DFT results

Formula, Space group, System, Functional, Remark, Result, measured
VSeTe, P-3m1, P-3m1 order with 10% unlike pairs, LDA, -, computed bandgap energy 0.00 eV, -
Mn5Si3, P63/mcm, -1% uniaxial strain along [11-20], PBEsol, -, N(E) within ~0.4 eV of EF 1.172 states/eV per atom; E(ε) − E(0) 1.522 meV per atom; uniaxial stress (tension positive) -4.011 GPa, -
rutile SnO2, P42/mnm, +2.4% shear strain between [100] and [001], PBEsol, -, mean nearest-neighbour (NN) spacing 2.064 Å; minimum first-shell distance around O 2.064 Å; d_max from O to its first coordination shell 2.083 Å, -
TiZrBa2O6, P4/mmm, -2% uniaxial strain along [110], PBE, -, E(ε) − E(0) 4.592 meV per atom; uniaxial stress (tension positive) -5.026 GPa, -
TiSi5N8, F-43m, -, PBEsol, -, elastic stiffness constant C44 230.2 GPa; isotropic Poisson ratio (VRH) 0.241; aggregate compressional wave velocity VP 11.35 km/s; shear sound speed (polycrystalline) 6.629 km/s; Debye temperature from elastic constants 1062 K, -
La3Y3TaNbO14, P1, +1.6% biaxial strain in the (001) plane, SevenNet-0 (machine-learned potential), -, E(ε) − E(0) 4.555 meV per atom; mean in-plane stress (negative in compression) 3.106 GPa, -
Ba2Mn3As2O2, I-4m2, "-3% uniaxial strain along [110], other dimensions held", revPBE, -, magnetic moment 0.47 Bohr magnetons per atom, -
HfO2, P42/nmc, +1% biaxial strain in the (001) plane, rVV10, -, volume per atom 11.6 A^3/atom, unstrained HfO2 (P21/c): volume = 11.53 Å³/atom (diffraction)
KH2N, I-4, -, MACE-MPA-0 (machine-learned potential), -, volume per atom 19.4 A^3/atom, KH2N (P21/m): volume = 13.86 Å³/atom (diffraction)
ordered PbS0.5Te0.5, R-3m, -, HSE06, -, computed bandgap energy 0.79 eV, -
Al2Cu2SbPCl2, C2, -1.6% biaxial strain in the (100) plane, PET-OMat-S (machine-learned potential), -, volume per atom 25.5 A^3/atom, -
xenotime-type LuPO4, -, -, PBEsol, -, a-axis length 6.795 Å; c-axis length 5.952 Å; density 6.524 g/cc; mean nearest-neighbour (NN) spacing 1.665 Å; minimum first-shell distance around O 1.548 Å; d_max from O to its first coordination shell 1.548 Å, "a = 6.792, c = 5.955 Å (zircon), density = 6.53 g/cm³"
PtHg3Se3Te, P4/mmm, on the lattice of PtPb3Se3Te, r²SCAN, -, computed bandgap energy 0.00 eV, -
CsCl-type AuLi, Pm-3m, +3.6% shear strain between [001] and [110], PET-OMat-S (machine-learned potential), -, E(ε) − E(0) 2.290 meV per atom; shear stress component 1.341 GPa, -
Ge4SSeTe2, -, sheet, HSE06, doubtful, ionisation energy 4.75 eV, -
MgZnNI, R3m, -, r²SCAN, -, computed bandgap energy 0.00 eV, -
Sn2TiSiO8, Cmm2, -, MACE-MPA-0 (machine-learned potential), -, lowest zone-centre optic mode frequency (negative when imaginary) 132.4 cm⁻¹, -
Au2GaSb, Pmn21, -, PBE, doubtful: it includes the strain energy of another functional's geometry, E_form -0.08 eV per atom, -
ordered W0.5Mo0.5Te2, -, sheet, r²SCAN, -, lowest zone-centre optic mode frequency (negative when imaginary) 74.46 cm⁻¹, -
Cr3B4, Immm, -, PET-MAD-S 1.6 (machine-learned potential), -, volume per atom 7.8 A^3/atom, volume = 8.20 Å³/atom (diffraction)
Ru2CaSrO6, I-42m, -1.2% biaxial strain in the (001) plane, PBE, -, volume per atom 11.9 A^3/atom, -
Cd3PAs, Cmme, -, PET-MAD-S 1.6 (machine-learned potential), -, VRH shear modulus G 19.96 GPa; modulus of elasticity (Hill average) 53.63 GPa, -
LiOH, R3m, -, GW (G₀W₀@PBE), -, computed lowest direct bandgap 7.753 eV, -
SiP2O7, P63/m, +2% biaxial strain in the (0001) plane, PBEsol, -, E(ε) − E(0) 3.354 meV per atom; mean in-plane stress (negative in compression) 2.745 GPa, -